Calculations on monoclinic Cu2HgSnSTe3 [Cm] with r2SCAN meta-GGA yield a cell parameter a of 8.603 angstrom, a lattice constant b of 8.627 angstrom, a unit-cell edge length c of 7.347 angstrom, a theoretical density of 6.420 g/cm^3, an average nearest-neighbour interatomic distance of 2.476 angstrom and a cell angle beta (conventional cell) of 125.2 deg. With r2SCAN meta-GGA, we obtain for tetragonal RhCu2In [P4/mmm] (+1.2% uniaxial strain parallel to [001]) a cell parameter a of 3.782 angstrom, a unit-cell edge length c of 3.983 angstrom, a theoretical density of 10.05 g/cm^3, an average nearest-neighbour interatomic distance of 2.675 angstrom, a shortest Cu–neighbor distance in the first coordination shell of 2.675 angstrom and a maximum first-shell bond length around copper of 2.746 angstrom. With r2SCAN meta-GGA, we obtain for monoclinic Cd3In2GaSb3S3 [Cm] a cell parameter a of 7.592 angstrom, a lattice constant b of 13.16 angstrom, a unit-cell edge length c of 7.478 angstrom, a theoretical density of 5.186 g/cm^3, an average nearest-neighbour interatomic distance of 2.548 angstrom and a cell angle beta (conventional cell) of 109.7 deg. Calculations on V2Ru3Ir3 [P-6m2] with r2SCAN meta-GGA yield a cell parameter a of 5.412 angstrom, a unit-cell edge length c of 4.288 angstrom, a theoretical density of 14.99 g/cm^3 and an average nearest-neighbour interatomic distance of 2.642 angstrom. With r2SCAN meta-GGA, we obtain for rhombohedral Mg3V2O8 [R-3m] a cell parameter a of 5.992 angstrom, a unit-cell edge length c of 13.73 angstrom, a theoretical density of 3.534 g/cm^3 and an average nearest-neighbour interatomic distance of 1.791 angstrom. In experiments on Mg3V2O8 (orthorhombic, Cmce), the density is 3.473 g/cm³ (calculated crystallographic density). Calculations on Pb3Zn2STe4 [Cm] with r2SCAN meta-GGA (remark: doubtful: two programs disagree under PBEsol) yield a cell parameter a of 14.25 angstrom and a cell angle beta (conventional cell) of 120.3 deg. With r2SCAN meta-GGA, we obtain for tetragonal HfTaIn4 [P4/mmm] a cell parameter a of 4.280 angstrom, a unit-cell edge length c of 7.308 angstrom, a theoretical density of 10.16 g/cm^3, an average nearest-neighbour interatomic distance of 2.919 angstrom, a shortest Ta–neighbor distance in the first coordination shell of 3.026 angstrom and a maximum first-shell bond length around tantalum of 3.084 angstrom. Calculations on tetragonal CsLiCdSe2 [I-4m2] with HSE06 hybrid DFT yield a cell parameter a of 4.409 angstrom, a unit-cell edge length c of 14.92 angstrom, a theoretical density of 4.697 g/cm^3, an average nearest-neighbour interatomic distance of 2.901 angstrom and a mean interatomic distance between selenium and its 4 nearest neighbouring atoms of 2.669 angstrom. With HSE06 hybrid DFT, we obtain for monoclinic Cd3Zn2STe4 [Cm] (biaxial ε∥ = -2.4%, (010) plane) a cell parameter a of 14.30 angstrom, a lattice constant b of 4.513 angstrom, a unit-cell edge length c of 10.56 angstrom, a theoretical density of 5.649 g/cm^3, an average nearest-neighbour interatomic distance of 2.592 angstrom and a shortest Te–neighbor distance in the first coordination shell of 2.629 angstrom. With r2SCAN meta-GGA, we obtain for monoclinic Sn5Si3 [Cm] a cell parameter a of 14.42 angstrom, a lattice constant b of 4.344 angstrom, a unit-cell edge length c of 7.542 angstrom, a theoretical density of 4.836 g/cm^3, an average nearest-neighbour interatomic distance of 2.626 angstrom and a cell angle beta (conventional cell) of 99.95 deg. With r2SCAN meta-GGA, we obtain for orthorhombic Zr2NbCo2 [Immm] (biaxial ε∥ = +2.4%, (001) plane) a cell parameter a of 3.896 angstrom, a lattice constant b of 5.471 angstrom, a unit-cell edge length c of 8.100 angstrom, a theoretical density of 7.563 g/cm^3, an average nearest-neighbour interatomic distance of 2.593 angstrom and a shortest Co–neighbor distance in the first coordination shell of 2.431 angstrom. With rVV10, we obtain for monoclinic HfVS4 [P2/m] a cell parameter a of 5.739 angstrom, a lattice constant b of 3.490 angstrom, a unit-cell edge length c of 6.067 angstrom, a theoretical density of 4.887 g/cm^3, an average nearest-neighbour interatomic distance of 2.448 angstrom and a cell angle beta (conventional cell) of 90.07 deg. Calculations on orthorhombic HfGe2 [Cmcm] with r2SCAN meta-GGA yield a cell parameter a of 3.784 angstrom, a lattice constant b of 15.03 angstrom, a unit-cell edge length c of 3.754 angstrom, a theoretical density of 10.07 g/cm^3, an average nearest-neighbour interatomic distance of 2.670 angstrom and a shortest Ge–neighbor distance in the first coordination shell of 2.585 angstrom. Experimentally, it has a = 3.793 Å (polycrystal, powder X-ray diffraction, on the paper's own axes). Calculations on BaRhCu2 [R3m] with r2SCAN meta-GGA yield a cell parameter a of 4.317 angstrom, a theoretical density of 7.000 g/cm^3 and an average nearest-neighbour interatomic distance of 2.613 angstrom. Calculations on monoclinic Ac4N2O3 [C2/m] with DFT (PBEsol) yield a cell parameter a of 12.58 angstrom, a lattice constant b of 3.806 angstrom, a unit-cell edge length c of 9.679 angstrom, a theoretical density of 8.598 g/cm^3, an average nearest-neighbour interatomic distance of 2.486 angstrom and a cell angle beta (conventional cell) of 124.9 deg. With r2SCAN meta-GGA, we obtain for rhombohedral Ta4Mo [R-3m] a cell parameter a of 4.620 angstrom, a unit-cell edge length c of 14.18 angstrom, a theoretical density of 15.57 g/cm^3 and an average nearest-neighbour interatomic distance of 2.776 angstrom.